Simulation summary

formula & symmetry & case & functional & remark & result & measured \\
\hline
VCrCl6 & - & sheet & DFT-PBEsol & - & a-axis length 5.977 angstrom; average distance from each atom to its closest neighbor 2.329 angstrom; thickness between the outermost atoms 2.663 angstrom & - \\
BiRu2LaO6 & R32 & - & DFT-PBEsol & - & a-axis length 5.737 angstrom; c 12.64 angstrom; ρ_calc 8.936 g/cm3; average distance from each atom to its closest neighbor 2.092 angstrom & - \\
cubic VSrO3 & Pm-3m & ferromagnetic order & DFT-PBE & - & a-axis length 3.859 angstrom; ρ_calc 5.391 g/cm3; average distance from each atom to its closest neighbor 2.089 angstrom & VSrO3 (Pm-3m): a = 3.84 Å (diffraction) \\
Zn7S4Se3 & R3m & under biaxial strain of -0.8% in the (0001) plane & DFT-r2SCAN & - & a-axis length 3.863 angstrom; c 67.13 angstrom; ρ_calc 4.726 g/cm3; average distance from each atom to its closest neighbor 2.356 angstrom; shortest S nearest-neighbour distance 2.326 angstrom; first-shell S bond distance (max.) 2.353 angstrom & - \\
In2Ga3P2As3 & Imm2 & - & DFT-PBE & - & a-axis length 4.117 angstrom; lattice parameter b 4.117 angstrom; c 29.24 angstrom; ρ_calc 4.862 g/cm3; average distance from each atom to its closest neighbor 2.493 angstrom & - \\
Co3Ru2Mo & P3m1 & - & DFT-PBEsol & - & a-axis length 2.636 angstrom; c 12.21 angstrom; ρ_calc 10.73 g/cm3; average distance from each atom to its closest neighbor 2.498 angstrom & - \\
Fe2BiTiO6 & R3 & under an applied pressure of 1.5 GPa & DFT-PBEsol & not the ground state & a-axis length 5.281 angstrom; c 14.10 angstrom; ρ_calc 6.795 g/cm3; average distance from each atom to its closest neighbor 1.974 angstrom; shortest Fe nearest-neighbour distance 1.942 angstrom; first-shell Fe bond distance (max.) 2.171 angstrom & - \\
Mo2SeTe3 & P3m1 & - & rev-vdW-DF2 & - & a-axis length 3.476 angstrom; c 13.79 angstrom; ρ_calc 7.522 g/cm3; average distance from each atom to its closest neighbor 2.672 angstrom; shortest Te nearest-neighbour distance 2.720 angstrom; first-shell Te bond distance (max.) 2.731 angstrom & - \\
HfEuSSe2 & Pnma & - & PBE+U & - & a-axis length 7.471 angstrom; lattice parameter b 9.731 angstrom; c 6.949 angstrom & - \\
zinc tin nitride & P-6m2 & uniaxial strain ε = +1% along [1-100] & DFT-PBEsol & - & a-axis length 3.653 angstrom; c 4.478 angstrom; ρ_calc 6.859 g/cm3; average distance from each atom to its closest neighbor 2.100 angstrom; shortest Zn nearest-neighbour distance 2.100 angstrom; first-shell Zn bond distance (max.) 2.239 angstrom & - \\
AlGa3O6 & Cm & under biaxial strain of -1.5% in the (010) plane & DFT-PBEsol & - & a-axis length 12.01 angstrom; lattice parameter b 3.053 angstrom; c 5.681 angstrom; ρ_calc 5.447 g/cm3; average distance from each atom to its closest neighbor 1.824 angstrom; shortest Al nearest-neighbour distance 1.765 angstrom & - \\
Au5Cu3Sn8 & C2/m & +0.75% biaxial strain in the (001) plane & DFT-r2SCAN & - & a-axis length 13.11 angstrom; lattice parameter b 4.325 angstrom; c 12.95 angstrom; ρ_calc 10.30 g/cm3; average distance from each atom to its closest neighbor 2.701 angstrom; shortest Cu nearest-neighbour distance 2.620 angstrom & - \\